Computed values

HSEsol run on Sn3Ge2Si(100) surface (I-4m2), 4.3 Å thick hydrogen-passivated film finished: calculated smallest direct gap = 2.271 eV
PBEsol run on Rb2ZrBr6, (111)-oriented film, thickness: approx. 12 Å, indexing: ordered cell finished: calculated smallest direct gap = 2.765 eV
PBEsol run on TiSnS3Se(110) surface (Imm2), 10.1 Å thick layer finished: calculated smallest direct gap = 0.273 eV
r2SCAN+SOC run on BeGeN2(110) surface (I-42d), 5.9 Å thick layer finished: calculated smallest direct gap = 2.553 eV; vs observed: bulk BeGeN2 (Pmc21): band gap = 4.9 eV (powder, diffuse reflectance)
HSE06 run on Ga2AlAs3(010) surface (Cc), 3.5 Å thick layer finished: calculated smallest direct gap = 2.844 eV
HSE06@PBE run on scheelite-type sodium perrhenate(001) surface, 5.8 Å thick layer finished: calculated smallest direct gap = 5.418 eV
HSE06 run on HgZn2Te3(100) surface (I-4m2), 4.4 Å thick layer finished: calculated smallest direct gap = 2.426 eV
r²SCAN run on Cu2CdSiSe3Te(010) surface (Cm), 12.3 Å thick layer finished: calculated smallest direct gap = 1.322 eV
HSE06 run on Ag3AsS4 (silver thioarsenate) (I-42m) finished: calculated smallest direct gap = 1.630 eV
HSE06 run on CdTe (cadmium telluride) (Pnma), (001)-oriented surface, 15.3 Å thick layer finished: calculated smallest direct gap = 1.911 eV; vs observed: bulk CdTe (zincblende, F-43m): band gap = 1.56 eV (300 K)
HSE06+D3 run on InAlS2Se (Cmc21) finished: calculated smallest direct gap = 2.810 eV
HISS run on MgZn3SeTe3 (Cm), (010) surface, 6.4 Å film finished: calculated smallest direct gap = 3.342 eV
TASK run on ScInN2 (Pmc21), (010) surface, 6.1 Å film finished: calculated smallest direct gap = 2.606 eV
HSE06 run on BaAuZnIn(11-20) surface (R3m), 4.5 Å thick layer (remark: doubtful: the gap is so narrow that the bands may be crossed or inverted) finished: calculated smallest direct gap = 0.235 eV
PBEsol run on Al2BiSbO8 (Cmmm) finished: calculated smallest direct gap = 0.396 eV
HSE06 run on CuBiS2 (Fdd2) finished: calculated smallest direct gap = 1.107 eV; vs observed: CuBiS2 (Pnma): band gap = 1.65 eV
HISS run on Sr2ZrSnO6(010) surface (P21/c), 5.8 Å thick layer finished: calculated smallest direct gap = 5.095 eV
r²SCAN run on CsAu2F7(001) surface (C2/c), 9.4 Å thick layer finished: calculated smallest direct gap = 2.434 eV
HSE06+D3 run on LaBrI2 (Cmcm), freestanding sheet, 1-layer-thick film finished: calculated smallest direct gap = 3.581 eV
HSE06 run on KZnP, (11-20) film, about 8 Å thick, with Rb for the outermost K finished: calculated smallest direct gap = 2.045 eV
HSE06 run on Rb2CdO2 (Pbcn) finished: calculated smallest direct gap = 2.717 eV
HISS run on α-OsP4 (P21/c), (010) surface, 14.0 Å film finished: calculated smallest direct gap = 1.375 eV; vs observed: bulk OsP4 (h, triclinic, P-1): band gap = 0.6 eV (powder, 450 to 500 K, thermal gap, twice the resistivity activation energy, resistivity vs temperature)
HISS run on Cd4AsSe2I (I-42m), (100) surface, 15.6 Å film finished: calculated smallest direct gap = 1.941 eV
PBEsol run on MgPb3S4 (R-3m) finished: calculated smallest direct gap = 0.509 eV
HISS run on BaCu2HfSe4(001) surface (I222), 4.2 Å thick layer finished: calculated smallest direct gap = 3.662 eV
PBEsol run on ordered PbS0.25Te0.75(100) surface (C2/m), 14.5 Å thick layer finished: calculated smallest direct gap = 1.044 eV
HISS run on Ca2AlNbO6(010) surface (P21/c), 8.1 Å thick layer finished: calculated smallest direct gap = 5.031 eV
HSE06 run on CsCNSe(010) surface (Pnma), 15.9 Å thick layer finished: calculated smallest direct gap = 4.722 eV
GW (G0W0@r2SCAN) run on Rb2PdH2 (I4/mmm), (001) surface, 6.3 Å film (remark: doubtful) finished: calculated smallest direct gap = 2.835 eV
r²SCAN run on ordered Mg0.5Cd0.25Hg0.25Se(11-20) surface (P3m1), 6.4 Å thick layer finished: calculated smallest direct gap = 2.204 eV
PBEsol+D3(BJ) run on BiSbS3 (C2/m), sheet, 1 layer finished: calculated smallest direct gap = 1.398 eV
HSE06 run on Ba2GaAsP(100) surface (Pmmn), 8.6 Å thick layer finished: calculated smallest direct gap = 1.580 eV